First-principles data

Compound	Space group	Case	observed	Theory	Remark	Result
gas-phase reaction [Sr(OH)2]2 → 2 Sr(OH)2	-	-	-	a collision-limit estimate on ωB97M(2)//PBE0-D3(BJ)	not checked against measurements	log10 k$_∞$ (s⁻¹), upper bound, 200 °C -10.6; log10 k$_∞$ (s⁻¹), upper bound, 300 °C -5.8; log10 k$_∞$ (s⁻¹), upper bound, 400 °C -2.4
wurtzite-structure GaN containing 12.5 at.% beryllium and 12.5 at.% hafnium relative to total cations	-	stress-free, one quasi-random Ga36Be6Hf6N48 cell	-	GGA-PBEsol	the same calculation in r2SCAN+rVV10 missed its lab check	high-frequency dielectric constant perpendicular to the c axis 6.14; extraordinary component of the high-frequency dielectric tensor, E ∥ c 6.41
elementary step *BF → *B + *F on Ir(211)	-	-	-	harmonic transition-state theory on r2SCAN+rVV10//rev-vdW-DF2	the same calculation in rev-vdW-DF2 missed its lab check on barriers; the barrier may be too low, as DFT didn't follow the whole path	decadic logarithm of the forward rate coefficient in s⁻¹ at 200 °C -4.7; decadic logarithm of the forward rate coefficient in s⁻¹ at 300 °C -1.7; decadic logarithm of the forward rate coefficient in s⁻¹ at 400 °C 0.4; log10 of the backward rate constant in site⁻¹ s⁻¹ at 300 °C and unit coverages 5.5
Pt	Fm-3m	Hf on Pt's site	-	RPBE	the same calculation in PBEsol missed its lab check	diagonal component of the isotropic elastic dipole tensor, P$_{11}$ = P$_{22}$ = P$_{33}$ (positive for lattice expansion) 5.5 eV
reaction Ni(tmeda)Cl2* → Ni(tmeda)Cl* + Cl* on Ni/Si-terminated NiSi(111)	-	tmeda: tetramethylethylenediamine	-	rev-vdW-DF2	it probably has a faster way to split; further bonds break past the saddle	transition-state Ni–Cl bond length for the bond being broken 3.20 Å; magnitude of the TS imaginary frequency with the slab atoms held fixed 37 cm-1; net Bader charge of the adsorbate at the transition state -0.68 e; ZPE difference between transition state and initial state -0.01 eV
O interstitial in amorphous InGaZnO$_4$	-	at a site where it rests at charge 0 as a peroxide ion, with O bonded to Ga at 1.91 Å, In at 2.13 Å, and O bonded to In at 2.19 Å, In at 2.33 Å, Fermi level at the conduction band minimum, against ½O2	-	HSE	a learned potential made the glass; not checked against measurements, and a related check on crystals missed; a single hole may be bound too weakly; one site in one model	formation energy in charge state -1 0.25 eV
gaseous HfCp2	-	name: bis(cyclopentadienyl)hafnium	-	ωB97X-D3(BJ)	a ground state's spin is unsure	zero-point vibrational energy 4.577 eV
tantalum carbide	Fm$\bar{3}$m	H randomly substituted for C, 12.0 per 100 lattice sites, or 24% of the C sites	-	r2SCAN on PBEsol geometries	-	electronic density of states at the Fermi energy, N(E$_F$) 0.26 states/(eV atom)
tetragonal PbZr$_{0.5}$Ti$_{0.5}$O$_3$(001) film (space group P4mm) between two short-circuited IrO$_2$-terminated SrIrO$_3$(001) electrodes	-	17 cation planes thick, ending in PbO, ordered alloy, cubic perovskite SrIrO3 strained to fit the film, abrupt single-domain model, at the interface that the polarization points toward	-	r2SCAN+rVV10	not checked against measurements	areal density of O(film)–Ir(electrode) contacts 6.3 per nm²; minimum distance between O in the film and Ir in the electrode 2.04 Å; avg. contact length, film O to electrode Ir 2.08 Å; areal density of Pb(film)–O(electrode) contacts 25.2 per nm²; minimum distance between Pb in the film and O in the electrode 2.49 Å; avg. contact length, film Pb to electrode O 2.49 Å
fourth intermediate in the aqueous cleavage of the Si-N bond of Si(NH2)2F-NH2 (a cluster model of silicon nitride) by F⁻	-	3 further explicit waters, etchant at 1 mol/L, associative path; at this point: adduct	-	ωB97M-V/SMD//B3LYP-D4	-	Si–N(leaving group) Wiberg bond index 0.39; IAO charge on the central Si atom 1.82 e; net atomic charge of the leaving N from IAO population analysis -0.75 e; Wiberg bond order of the new Si–O bond 0.59
amorphous SiO2 with 4.1 OH per nm²	-	reaction [C4H7O2]* + HfCp(NMe2)3 → NMe2* + [C4H7O2]Hf(C5H5)(NMe2)2 (HfCp(NMe2)3 = (cyclopentadienyl)tris(dimethylamido)hafnium) at a full inhibitor layer of butanoic acid (bound by nPrCOOH + OH* → C4H7O2* + H2O; 3.4 per nm²), less one molecule per cell,, 1.45 nm² cell	-	rev-vdW-DF2//r2SCAN+rVV10	not checked against measurements; a higher saddle may lie on the way; an unconfirmed saddle; one patch of a glass that a learned potential made; the slab has a lower form	transition-state energy relative to the separated reactants 0.70 eV; activation energy from the adsorbed state 1.80 eV
ZrGeSb	P4/nmm	r2SCAN structure	-	r2SCAN + Boltzmann transport with a constant relaxation time	this method missed its lab check on Hall coefficients for a constant mean free path; a component's sign depends on the scattering that is assumed; so anisotropic that a polycrystal's value can lie far from the mean	ordinary Hall coefficient for B ∥ a and ω$_{cτ}$ ≪ 1 at 295 K (R$_H$ < 0 for electrons) -1.37 ×10⁻¹⁰ m³/C; low-field ordinary Hall coefficient R$_H$ at 295 K for B ∥ c 2.64 ×10⁻¹⁰ m³/C; ordinary Hall coefficient R$_0$ in the weak-field limit at 295 K, averaged over directions (negative for electron-like carriers) -0.035 ×10⁻¹⁰ m³/C
clean (100)-oriented TiN surface	-	reaction Ru(dmbd)(CO)3 → Ru(CO)3* + dmbd* (Ru(dmbd)(CO)3 = tricarbonyl(2,3-dimethylbutadiene)ruthenium) at a full inhibitor layer of trimethoxy(propyl)silane (bound by Si(nPr)(OMe)3 → SiC5H13O2* + CH3O*; 1.7 per nm²), less one molecule per cell,, 1.78 nm² cell, gas at 10 Pa	-	transition-state theory on optB88-vdW//r2SCAN+rVV10	not checked against measurements; an unconfirmed saddle; with estimated vibrations	E$_a$(from adsorbed state, 250 °C) in the Arrhenius rate law 1.11 eV; log10 of the rate constant from the adsorbed state in s⁻¹ at 250 °C 2.4; log10 γ (γ = reaction probability per collision) at 250 °C -2.7
HfSiO$_4$ in the amorphous state	-	reaction Si-O + H2O → Si-OH + H-O of one molecule with one Si-O bond, at one 1.65 Å bond picked for a low transition state, with the attacked Si bonded to 4 O, and the leaving O to 1 Si and 2 Hf at angles of 102° and 127° to the bond	-	r2SCAN+rVV10	a learned potential made the glass; the attacked bond doesn't fully break	calculated E$_g$(Γ) of the product cell 4.85 eV
the gas-phase reaction Si2H6 + H2O → SiH3(OH) + SiH4	-	-	-	transition-state theory on PBE0-D3(BJ)	not checked against measurements; the barrier from the reactants' complex may be much higher	log10 of the pseudo-first-order rate constant in s⁻¹ at 100 Pa of co-reactant and 200 °C -13.6; log10 of the pseudo-first-order rate constant in s⁻¹ at 100 Pa of co-reactant and 300 °C -10.6; log10 of the pseudo-first-order rate constant in s⁻¹ at 100 Pa of co-reactant and 400 °C -8.5
the gas-phase dissociative electron attachment e⁻ + Al(allyl)3 → Al(allyl)2 + allyl⁻	-	-	-	PBE0-D3(BJ)//ωB97X-D3(BJ)	not checked against measurements	thermochemical onset at 0 K 2.12 eV
NiCl2(10-14) with one added NiCl2 unit	-	reaction Ni* + Cl* + Hhfac(g) → Ni(hfac)* + HCl(g) at the added Ni atom (originally bonded to 4 Cl), 1.44 nm² cell	-	HSE06-D3(BJ)//r2SCAN+rVV10	not checked against measurements	ligand-uptake reaction energy -0.50 eV
appearance of Cl⁺ from gaseous FeCl$_2$(CO)$_3$ under electron impact (co-products: FeCl(CO)$_3$ + 2 e⁻)	-	-	-	r2SCAN-D4//ωB97X-D3(BJ)	not checked against measurements; a ground state's spin is unsure	thermochemical onset at 0 K 14.99 eV
amorphous GaZnO_x (Ga/Zn = 1/5)	-	O atom (neighbours Zn at 1.89 Å (which has 4 O), Zn at 1.89 Å (3 O), Zn at 1.91 Å (4 O); 3.76 Å from the defect) at an O vacancy (charge +1; the missing O was bonded to 4 Zn; nearest metals Zn at 1.6 Å, Zn at 2.1 Å, Zn at 2.7 Å, Zn at 2.7 Å and Ga at 3.2 Å)	-	LAK on r2SCAN geometries	not checked against measurements; a learned potential made the glass; this form is never the stable one in HSE06	contact hyperfine parameter for O-17 -27.2 MHz; smallest-magnitude principal value of the ¹⁷O hyperfine tensor -19.9 MHz; intermediate-magnitude principal value of the ¹⁷O hyperfine tensor -20.2 MHz; principal value of A(¹⁷O) with the largest magnitude -41.5 MHz
amorphous InZnO_x (In/Zn = 1/3)	-	O atom (bonded to 2 In and 2 Zn; 3.89 Å from the defect) at an O vacancy holding two H (charge +2; as one H on metal and a hydroxyl; the missing O was bonded to 1 In and 3 Zn; nearest metals Zn at 2.0 Å, Zn at 2.3 Å, Zn at 2.4 Å, In at 2.4 Å and Zn at 3.2 Å)	-	HSE06 on r2SCAN geometries	such values missed their lab check; a learned potential made the glass	oxygen-17 quadrupolar coupling C_Q 3.95 MHz
CrB-type scandium monosilicide	-	-	a = 3.988, b = 9.882, c = 3.659 Å (powder, experimental cell quoted from ICSD 42946, on the paper's own axes)	RPBE	-	lattice parameter a 4.0292 Å; unit-cell edge length b 9.9873 Å; unit-cell parameter c 3.6944 Å
Ca$_3$Zr$_2$O$_7$ (Ruddlesden-Popper)	-	stress-free, space group Cmc21	-	r2SCAN+rVV10	not checked against measurements	effective coordination number (ECN) of zirconium 6; maximum displacement d$_{max}$ of Zr from its ideal site 0.13 Å; maximum displacement d$_{max}$ of O from its ideal site 0.71 Å
the aqueous cleavage of the Si-Si bond of SiH3-SiH3 (a cluster model of silicon) by HF	-	3 further explicit waters, etchant at 1 mol/L, associative path	-	ωB97M-V/C-PCM//B3LYP-D4	this method missed its lab check	ΔG(separated reactants → reactant complex) at 25 °C 33.3 kJ/mol; free energy of the adduct intermediate relative to the isolated reactants at 25 °C 96.9 kJ/mol; ΔG(TS2) vs. separated reactants (Si–Si cleavage, 2 H transfers, 25 °C) 120.0 kJ/mol; free energy of the product complex with respect to the isolated reactants at 25 °C -61.9 kJ/mol
α-AlF3(01-12) with one added AlF3 unit	-	reaction Al* + F* + Hacac(g) → Al(acac)* + HF(g) at the added Al atom (originally bonded to 5 F), 1.92 nm² cell	-	rev-vdW-DF2//r2SCAN+rVV10	not checked against measurements; a state may be metastable	ligand-uptake reaction energy -0.63 eV
Bi on S's site in free-standing monolayer 2H-WS2	-	-	-	rev-vdW-DF2	such values missed their lab check	E(+/0) - E$_{VBM}$ -0.15 eV; donor ionization energy (+/0) 2.02 eV; vacuum-aligned ε(+1/0) -6.08 eV; acceptor ionization energy (0/-) 0.84 eV; E$_{CBM}$ - E(0/-) 1.03 eV; vacuum-aligned ε(0/-1) -5.09 eV
polar o-phase of Hf$_{0.5}$Zr$_{0.5}$O$_2$ (Pca2₁)	-	(111) film at 0% biaxial strain, one quasi-random Hf16Zr16O64 cell, single domain, axis 1 the long one and 3 along the polarization as counted from fluorite	-	GGA-PBEsol	not checked against measurements	C$_{11}$ 382 GPa; C$_{22}$ 389 GPa; C$_{33}$ 377 GPa; C$_{23}$ 129 GPa; C$_{13}$ 116 GPa; C$_{12}$ 151 GPa
silicon	P6$_3$/mmc	prismatic SF lying in the (11$\bar{2}$0) plane, with a shift of 1/2[1-101]	-	r²SCAN	-	expansion normal to the fault plane 0.184 Å
interstitial N$_2$ in a-InGaZnO with In:Ga:Zn = 2:1:1	-	at a site beside a void where it rests at charge 0 as an N2 molecule, with N bonded to no metal, and N bonded to no metal, Fermi level at the conduction band minimum, against N2 gas	-	DD-PBE0	a learned potential made the glass; not checked against measurements; without dispersion; one site in one model	formation energy in charge state 0 1.41 eV
an isolated pair of neutral Zn and Hf atoms	-	lowest electronic state found, classical scattering by the repulsive part of the potential, by centre-of-mass energy	-	scalar-relativistic ωB97M-V	not checked against measurements	momentum-transport cross section for collisions at 100 eV 4.35 Å²; momentum-transport cross section for collisions at 300 eV 2.77 Å²; momentum-transport cross section for collisions at 1000 eV 1.59 Å²; momentum-transport cross section for collisions at 3000 eV 0.897 Å²
LaAlO$_3$ (perovskite)	-	(001) film at -1% biaxial strain, space group I4/mcm, pseudocubic axes a ≤ b	-	GGA-PBEsol	the same calculation in r2SCAN+rVV10 missed its lab check; r2SCAN+rVV10 missed a lab check of how strain shifts anatase's soft mode	soft-mode wavenumber along a 178 cm-1; soft TO mode frequency for E ∥ b 178 cm-1; polar soft-mode frequency ω$_{SM}$ along c 186 cm-1; soft-mode fraction of the ionic dielectric constant along a 0.78; soft-mode dielectric strength normalised to the sum over all polar phonons (E ∥ b) 0.78; ratio of the soft-mode dielectric strength to the ionic permittivity along c 0.77
clean Si0.75Ge0.25(001)-2×1, strained to the lattice of Si (−1.0%)	-	reaction C (adatom) + Si (top layer) → C (top layer) + Si (adatom) (an adatom's exchange into the top layer), 2.36 nm² cell	-	HSE06-D3(BJ)//r2SCAN+rVV10	not checked against measurements; one random arrangement of the alloy	ΔE‡ 0.97 eV; activation energy of the reverse reaction 1.26 eV
vacancy-compensated Sr-doped Pca2₁ HfO$_2$, Sr on 6.25% of cation sites and vacancies on 3.12% of O sites	-	(111) film at -2% biaxial strain, one quasi-random Hf30Sr2O62 cell	-	r2SCAN+rVV10	-	volume/cation 33.00 Å³; mean polar shift of the anions from ideal fluorite positions 0.279 Å; mean biaxial stress (tension positive) -7.5 GPa